First-principles data

At the DFT (PBEsol) level, alpha-quartz silicon(IV) oxide ((0001)-plane biaxial strain: +3%, cell clamped out of plane) shows an elastic strain energy of 4.013 meV atom⁻¹ and an avg. in-plane stress (+ = tension) of 1.904 GPa.
At the DFT-LDA level, niobium iron antimonide half-Heusler shows an average electron effective mass of 0.30 m_e.
According to r2SCAN meta-GGA, rock-salt TiN (Fm-3m) (-3.6% uniaxial strain along [110]) has a lowest zone-center optical phonon frequency (negative if imaginary) of 505.4 1/cm.
At the PET-OMAD-S (machine-learned potential) level, half-Heusler LiInGe shows an aggregate compressional wave velocity V_P of 4.092 km/s, a transverse elastic wave velocity in the polycrystal of 2.437 km/s and a Debye temperature (elastic) of 292.3 K.
At the DFT (PBEsol) level, palladium (Pd) shows an elastic stiffness coefficient c44 of 77.67 GPa, a Poisson's ratio (Hill) of 0.380, an aggregate compressional wave velocity V_P of 4.796 km/s, a transverse elastic wave velocity in the polycrystal of 2.113 km/s and a Debye temperature (elastic) of 290.6 K. As measured, it has a C44 of 71.73 GPa (cubic, single crystal, 300 K), a Poisson's ratio of 0.394 (fcc, 298 K, annealed), a longitudinal speed of sound of 4540 m/s, or 4.54 km/s (fcc, 293 K), a transverse speed of sound of 1900 m/s, or 1.9 km/s (fcc) and a Debye temperature of 275 K (from elastic constants, elastic constants extrapolated to 0 K).
According to DFT (PBEsol), Sc2Si (P63/mmc) (on the lattice of Sc2Al) (remark: without LO-TO splitting) has a top zone-centre optical mode of 271 1/cm.
At the PBE+D3(BJ) level, ordered Na0.25Li0.75Br (Pm-3m, #221) shows an E_form of -1.86 eV per atom.
According to DFT (PBE), ordered Sc0.5In0.5N (P3m1, #156) has a lowest zone-center optical phonon frequency (negative if imaginary) of 120.5 1/cm, a mean clamped-ion dielectric constant of 6.950 and a directionally averaged long-wavelength refractive index of 2.636.